Compound & Symmetry & System & measured & Theory & Atomic volume [Å3/atom] \\
\hline
cadmium(II) oxide & R3m & - & CdO (Fm-3m): volume 12.95 Å³/atom (diffraction) & r²SCAN & 16.3 \\
aluminium niobate & Pnc2 & +2.4% [100] uniaxial strain & - & LDA & 9.9 \\
SnRhV & F-43m & - & - & r²SCAN & 18.2 \\
NbAu2Ag & P4/mmm & - & - & HSE & 17.4 \\
Mg2Zn3S2Se3 & R3m & - & - & GGA-PBEsol & 22.4 \\
Zr2V & P6/mmm & - & - & r²SCAN & 19.8 \\
TeAsI & P3m1 & - & - & PET-MAD-S 1.6+D3(BJ) (machine-learned potential) & 32.0 \\
Zn2InBaGe & Imm2 & - & - & HSE & 23.8 \\